{"compound": "CoPt3", "space_group": "Pm-3m", "system": "-1.5% biaxial strain in the (001) plane", "measured": "unstrained Co0.25Pt0.75 (Pm-3m): saturation moment per atom = 0.7 μB", "method": "r2SCAN+rVV10", "net magnetic moment [μB per atom]": 0.76}
{"compound": "A15 Mo3Al", "method": "vdW-DF-cx", "volume [Å³ per atom]": 14.9}
{"compound": "HfPt2S5Se", "space_group": "P3m1", "method": "r2SCAN+D3(BJ)", "formation energy [eV per atom]": -0.96}
{"compound": "Ta3Mn", "space_group": "Cmmm", "system": "on the lattice of W3Mn", "method": "PET-OMat-S (machine-learned potential)", "remark": "without LO-TO splitting", "highest zone-center phonon frequency [cm⁻¹]": 284}
{"compound": "TaOBr2I", "space_group": "C2/m", "method": "r2SCAN+D3(BJ)", "hole mass (harmonic mean over directions) [m_e]": 1.374, "highest zone-centre vibration of the computed cell [cm⁻¹]": 413.4}
{"compound": "CoC2N2S2", "space_group": "P-1", "measured": "CoC2N2S2 (C2/m): formation enthalpy = 101 kJ/mol (298 K)", "method": "PET-OMat-S (machine-learned potential)", "remark": "doubtful: it includes the strain energy of another functional's geometry", "formation energy [eV per atom]": 0.13}
{"compound": "Cu2Ag2Al", "space_group": "I4/mmm", "method": "LDA (VWN)", "density of states within about 0.2 eV of the Fermi level [states/eV per atom]": 0.255}
{"compound": "Al2NP", "space_group": "R3m", "system": "-1.5% biaxial strain in the (0001) plane", "method": "hybrid DFT (HSE06)", "volume [Å³ per atom]": 14.6}
{"compound": "MgNb2B6", "space_group": "P6/mmm", "method": "BEEF-vdW", "theoretical band gap [eV]": 0.00}
{"compound": "MgSc3Ir2", "space_group": "P4/mmm", "method": "HISS+SOC", "theoretical band gap [eV]": 0.00}
{"compound": "Na2MgSnBr6", "space_group": "R3", "method": "DFT (PBEsol)", "hole mass (harmonic mean over directions) [m_e]": 2.971, "shear modulus (Hill average) [GPa]": 9.22, "Young's modulus (Hill average) [GPa]": 24.60, "elastic constant C11 [GPa]": 35.79, "elastic constant C12 [GPa]": 18.40}
{"compound": "Li2CdSnBr6", "space_group": "R3", "method": "AM05", "hole mass (harmonic mean over directions) [m_e]": 2.249}